Simulation summary

crystal; symmetry; theory; result; expt.
tetragonal Cd₃Cs₂Te₄; #132; HSE06; theoretical least direct gap 2.08 eV; Cd3Cs2Te4 (Ibam): band gap = 2.45 eV (direct)
trigonal BiFTe; #156; HSE06; "theoretical least direct gap 1.66 eV; theoretical band gap with spin-orbit coupling 0.59 eV"; -
Na3SbS4; I-42m; PBE; theoretical least direct gap 2.21 eV; -
hexagonal BaLiSb; #187; HSEsol; "theoretical least direct gap 1.14 eV; theoretical band gap with spin-orbit coupling 1.07 eV; density 4.76 g/cm³; energy above competing phases 57 meV/atom"; -
monoclinic germanium monophosphide; -; HSE06; theoretical least direct gap 1.74 eV; band gap = 0.9 eV
Li5Ni3O8; Cm; HSE06; "theoretical least direct gap 2.24 eV; density 4.47 g/cm³"; -
rhombohedral BeLa₂O₆Ti; #148; HSE06; "theoretical least direct gap 4.79 eV; density 6.54 g/cm³; energy above competing phases 155 meV/atom"; -
Fe3GaO6; Pna21; r²SCAN+U; theoretical least direct gap 2.44 eV; -